{"compound": "rock-salt InN", "method": "DFT-LDA", "average volume per atom [A^3/atom]": 12.2, "experimental value": "InN (P63mc): volume 15.39 Å³/atom (diffraction)"}